1. Cd5S3Te2 (Cm, #8): HSE06 computed largest E_g near the Fermi energy 1.090 eV, computed energy separation between the highest filled and lowest empty states 1.090 eV [experiment: CdS0.6Te0.4 (alloy): optical gap 1.54 eV (film, direct allowed transition, Tauc plot)]
2. Ga2AlSb3 (P6_3mc, #186): r2SCAN0 computed largest E_g near the Fermi energy 1.757 eV, computed energy separation between the highest filled and lowest empty states 1.757 eV
3. Rb2TeBr6 (I4/m, #87), point defect S_Br (1-fold site), 1/24 substitution: HSE06 computed largest E_g near the Fermi energy 1.831 eV, computed energy separation between the highest filled and lowest empty states 0.643 eV, net spin magnetic moment per cell 1 Bohr magnetons, largest local magnetic moment (spin contribution) 0.233 Bohr magnetons [experiment: undoped Rb2TeBr6 (Fm-3m): optical gap 2.0 eV (300 K, diffuse reflectance)]
4. MgZnSi2P4 (I-4, #82): LDA computed largest E_g near the Fermi energy 1.282 eV, computed energy separation between the highest filled and lowest empty states 1.282 eV
5. NaFeSO4F (P-1, #2), point defect Se_O (site 4 of 4), 1/16 substitution: HSE06 computed largest E_g near the Fermi energy 3.853 eV, computed energy separation between the highest filled and lowest empty states 3.853 eV, net spin magnetic moment per cell 0.000 Bohr magnetons, largest local magnetic moment (spin contribution) 3.556 Bohr magnetons
6. Ag2SnSe3 (Cm, #8), point defect Se_i^{0}, 36-atom supercell: PBE0-1/3 computed largest E_g near the Fermi energy 2.272 eV, computed energy separation between the highest filled and lowest empty states 2.272 eV [experiment: undoped Ag2SnSe3 (phase not stated): band gap 0.81 eV (293 K, photoelectric gap, photoconductivity)]
7. Sr2OsO6 (P-3, #147), point defect Na_Sr, 1/6 substitution: PBEsol0 (remark: doubtful) computed largest E_g near the Fermi energy 0.575 eV
8. Sc3AlO6 (Cmc21), N substituting for O (site 2 of 4), 1 in 24: DD-r2SCANH (remark: doubtful) computed largest E_g near the Fermi energy 3.941 eV
9. CuInGeO4 (Cc): HSE06 computed largest E_g near the Fermi energy 1.153 eV, computed energy separation between the highest filled and lowest empty states 1.153 eV
10. B7P2As3Sb2 (R3m): GGA-PBEsol computed largest E_g near the Fermi energy 0.278 eV, computed energy separation between the highest filled and lowest empty states 0.278 eV
11. Ca2In4O7N (P1, #1), two solute atoms far from each other: HSE06 (remark: doubtful) computed largest E_g near the Fermi energy 1.632 eV
12. BaLa2O4 (Cmcm): DD-RSH-CAM computed largest E_g near the Fermi energy 5.253 eV, computed energy separation between the highest filled and lowest empty states 5.253 eV
13. CdZnSiO4 (Cm, #8): HSE06 computed largest E_g near the Fermi energy 3.123 eV, computed energy separation between the highest filled and lowest empty states 3.123 eV
14. Yb2RuH6 (Fm-3m), neutral Yb vacancy, 36-atom cell: r²SCAN (remark: 4f levels left out; 4f moments left out) computed largest E_g near the Fermi energy 2.188 eV, computed energy separation between the highest filled and lowest empty states 0.000 eV
15. GaAl2P3 (P63mc), Sb substituting for P (next to 4 Al), 1 in 18: GW (G0W0 from r2SCAN) computed largest E_g near the Fermi energy 2.176 eV, computed energy separation between the highest filled and lowest empty states 2.176 eV
16. AgAlGeSe4 (I-4, #82), point defect Cl_Se, 1/20 substitution: GGA-PBEsol (remark: doubtful) computed largest E_g near the Fermi energy 0.543 eV [experiment: undoped AgAlGeSe4 (phase not stated): band gap 2.02 eV]
17. anatase TiO2 (I41/amd): LDA+U computed largest E_g near the Fermi energy 2.423 eV, computed energy separation between the highest filled and lowest empty states 2.423 eV [experiment: band gap 3.2 eV (anatase)]
18. InGaAl2P4 (Pmm2, #25): DD-r2SCANH computed largest E_g near the Fermi energy 2.405 eV, computed energy separation between the highest filled and lowest empty states 2.405 eV
19. Na2ScCrSe4 (P2/m, #10): GW (G0W0 from r2SCAN) computed largest E_g near the Fermi energy 1.987 eV, computed energy separation between the highest filled and lowest empty states 1.987 eV
20. MgCd6SeTe6 (R3m, #160): DD-RSH-CAM computed largest E_g near the Fermi energy 1.697 eV, computed energy separation between the highest filled and lowest empty states 1.697 eV
21. ScAl2N3 (I-4m2, #119), point defect Fe_Al, 1/10 substitution: HSE06 computed largest E_g near the Fermi energy 2.915 eV, computed energy separation between the highest filled and lowest empty states 2.915 eV, net spin magnetic moment per cell 5 Bohr magnetons, largest local magnetic moment (spin contribution) 3.858 Bohr magnetons
22. KCu2BiCl6 (P-1, #2), point defect v_Cu^{0}, 30-atom supercell: GGA-PBEsol (remark: doubtful: it relaxed to a cell whose proportions differ from the given one's by over 8%) computed largest E_g near the Fermi energy 2.307 eV, computed energy separation between the highest filled and lowest empty states 0.000 eV
23. Rb2Ba3Cu2Sb2S10 (C2/m): r2SCAN+D3(BJ)-ATM computed largest E_g near the Fermi energy 1.570 eV, computed energy separation between the highest filled and lowest empty states 1.570 eV
24. Cs2NaYCl6 (Fm-3m, #225), point defect Se_Cl, 1/24 substitution: GGA-PBEsol computed largest E_g near the Fermi energy 3.683 eV, computed energy separation between the highest filled and lowest empty states 0.000 eV
25. CrAsSe (Pca2_1, #29): PBEsol+U computed largest E_g near the Fermi energy 0.638 eV, computed energy separation between the highest filled and lowest empty states 0.638 eV
26. pyrite-type SiN2, point defect Mg_Si, 1/16 substitution: GGA-PBEsol computed largest E_g near the Fermi energy 4.750 eV, computed energy separation between the highest filled and lowest empty states 0.000 eV
27. Ga3AlP3As (Pmm2), In substituting for Ga (site 3 of 3), 1 in 12: MS-B86bl computed largest E_g near the Fermi energy 1.611 eV, computed energy separation between the highest filled and lowest empty states 1.611 eV
28. Sr2ScRuO6 (R-3, #148): M08-SO (remark: not the ground state) computed largest E_g near the Fermi energy 5.832 eV, computed energy separation between the highest filled and lowest empty states 5.832 eV, largest local magnetic moment (spin contribution) 2.440 Bohr magnetons [experiment: Sr2ScRuO6 (P21/c): ordered moment 1.97 μB (for Ru, 3 K, neutron powder diffraction)]
29. Mg2Cd3S2Se3 (Cm, #8): DD-RSH-CAM computed largest E_g near the Fermi energy 2.596 eV, computed energy separation between the highest filled and lowest empty states 2.596 eV
30. Y3CuSiSe7 (P63), neutral Se interstitial, 24-atom cell: r2SCANh computed largest E_g near the Fermi energy 2.165 eV, computed energy separation between the highest filled and lowest empty states 2.165 eV
31. Lu2TaNbO8 (P2, #3), point defect Ti_Lu (site 2 of 2), 1/4 substitution: HISS (remark: doubtful) computed largest E_g near the Fermi energy 3.666 eV
32. CaCu3O4 (Cmmm), S substituting for O, 25% S: B3LYP (remark: doubtful) computed largest E_g near the Fermi energy 1.494 eV